Calculated properties

1. C2In13 (R-3m): PET-OMat-S (machine-learned potential) formation energy 0.38 eV/atom
2. Al (aluminium) (Fm-3m): HISS density of states within about 0.2 eV of the Fermi level 0.330 states/eV per atom, mean Fermi velocity 16.51 10⁵ m/s
3. Nb4Ga3Al (Pmm2): GGA-PBEsol volume 16.2 Å³/atom
4. FScSe (Pmmn): HSE06+D3 calculated band gap 1.88 eV
5. high-temperature trivanadium pentoxide, under 7.5 GPa: GAM density of states within about 0.4 eV of the Fermi level 0.606 states/eV per atom, spin polarisation near the Fermi level 99.59 %, largest spin moment on one atom 1.806 μB [lab value: V3O5 (P2/c) at ambient pressure: ordered moment 0.67 μB (for V, 1.5 K, neutron powder diffraction)]
6. Cd2GaNaO4 (I-42m): MACE-MPA-0 (machine-learned potential) formation energy -1.57 eV/atom
7. Hf2PtSe10Zr2 (P3m1), +0.75% uniaxial deformation along [11-20]: rev-vdW-DF2 energy relative to the unstrained cell 0.438 meV/atom, uniaxial stress, positive in tension 0.804 GPa
8. C6Br4F8N2O6 (P-1): vdW-DF (remark: doubtful) hole mass (harmonic mean over directions) 4.375 m_e
9. Ti2Mo5 (I4/mmm): GGA-PBEsol density of states within about 0.2 eV of the Fermi level 0.744 states/eV per atom, shear modulus (Hill average) 90.96 GPa, Young's modulus (Hill average) 240.0 GPa, elastic constant C11 396.4 GPa, elastic constant C12 141.3 GPa, elastic constant C13 142.1 GPa
10. ZrMo2O8 (zirconium(IV) molybdate) (P-3m1): SCAN+rVV10 calculated smallest direct gap 3.630 eV
11. La2TaN3O (Immm): HSE formation energy -1.86 eV/atom
12. AuPdV2 (P4/mmm): r²SCAN density of states within about 0.2 eV of the Fermi level 1.005 states/eV per atom, mean Fermi velocity 3.024 10⁵ m/s, shear modulus (Hill average) 92.88 GPa, Young's modulus (Hill average) 242.3 GPa, elastic constant C11 272.6 GPa, elastic constant C12 197.4 GPa
13. Sc2MoO6 (I-42m): mTASK hole mass (harmonic mean over directions) 1.944 m_e
14. Bi2CoLa4 (I4/mmm): GGA-PBEsol bulk modulus 55 GPa
15. Al2Fe9Ga (C2/c): GGA-PBEsol density of states within about 0.4 eV of the Fermi level 1.028 states/eV per atom, spin polarisation near the Fermi level -20.44 %, largest spin moment on one atom 2.378 μB, energy relative to the Immm order -0.042 meV/atom
16. GeSi5Sn6 (P3m1), +1.5% (11-20) biaxial strain, out-of-plane dimension fixed: r²SCAN mean distance to the nearest neighbour 2.565 Å, shortest distance from Si to its first shell of neighbours 2.398 Å, longest distance from Si to its first shell of neighbours 2.650 Å
17. GeNb3O6 (P6322), +1.6% (0001) biaxial strain: r²SCAN strain normal to the (0001) plane -0.563 %
18. TlHF2 (P63/mmc): mBJ hole mass (harmonic mean over directions) 3.759 m_e
19. Ge2PbSi (Amm2), uniaxially strained by +1.6% along [100], zero transverse strain: OFR2 density of states within about 0.2 eV of the Fermi level 0.071 states/eV per atom
20. NbAlRu (Pmma): PET-OMAD-S (machine-learned potential) lowest optical phonon at the zone centre (negative if imaginary) 83.96 cm⁻¹
21. IrPdRaSe6 (P-6m2): PET-MAD-S 1.6 (machine-learned potential) (remark: doubtful: it relaxed to a cell whose proportions differ from the given one's by over 8%) lowest optical phonon at the zone centre (negative if imaginary) -49.12 cm⁻¹
22. monoclinic barium bismuth oxide (C2/m), -1.5% uniaxial deformation along [001]: GGA-PBEsol calculated band gap 0.00 eV
23. ordered AlP0.625As0.375 (Amm2): GGA-PBEsol longitudinal speed of sound in a polycrystal 6.924 km/s, transverse speed of sound in a polycrystal 3.866 km/s, elastic Debye temperature 462.1 K
24. MgPbSe2 (C2/m): r²SCAN mean distance from the Mg site to its 6 nearest neighbours 2.836 Å
25. ordered Y2Sn0.5Si0.5S (I-4m2): MS-PBEl volume 24.8 Å³/atom
26. zinc orthosilicate-II, -3% uniaxial deformation along [001]: GGA-PBEsol lowest optical phonon at the zone centre (negative if imaginary) 104.4 cm⁻¹, mean electronic relative permittivity 3.489, long-wavelength refractive index (mean over directions) 1.868, birefringence (extraordinary less ordinary index) -0.040 [lab value: unstrained Zn2SiO4 (phase not stated): size of the birefringence 0.009 (at 589 nm, biaxial form); unstrained Zn2SiO4 (willemite, R-3): refractive index 1.691 (at 589 nm)]
27. HS2V (R3m), constrained to the TaS2H lattice: r2SCAN+D3(BJ) mean distance to the nearest neighbour 2.182 Å, mean distance from the V site to its 3 nearest neighbours 1.918 Å
28. tetragonal lutetium digermanate: MACE-MPA-0 (machine-learned potential) elastic constant C44 50.86 GPa, Poisson's ratio (Hill average) 0.307, longitudinal speed of sound in a polycrystal 5.653 km/s, transverse speed of sound in a polycrystal 2.986 km/s, elastic Debye temperature 425.7 K
29. Al2Fe6Pb3Sn (Imm2), under 9 GPa: GGA-PBEsol magnetic moment 0.83 μB/atom
30. O8Ti3W (Immm): GGA-PBEsol (remark: doubtful: the average over energy may be far from the value at the Fermi level itself, and can even change the other way) density of states within about 0.4 eV of the Fermi level 0.519 states/eV per atom
31. FeIrNiV (Pmmm), -1% (001) biaxial strain: r²SCAN (remark: doubtful) volume 12.3 Å³/atom
32. C8H10N2 (P21/c), under 8 GPa: rVV10 calculated band gap 5.16 eV